First-principles data

[r2SCAN+rVV10] CdSiP2 in Pna21: volume = 21 Å³/atom
[r2SCAN, of the electrons alone, at long wavelengths] monoclinic sodium bismuth titanate in #7: refractive index = 2.415, birefringence = 0.142; vs measured: NaBiTi2O6 (alloy, R3c): refractive index = 2.321 (film, transmission fringes)